Simulation summary

r2SCAN+rVV10 run on FePd2Rh (I-4m2, no. 119), at 4 GPa finished: atomic volume = 13.7 A^3/atom
LDA run on magnesium orthogermanate (P-3m1, no. 164) finished: atomic volume = 10.8 A^3/atom [lab value: Mg2GeO4 (Fd-3m): volume = 10.01 Å³/atom (diffraction)]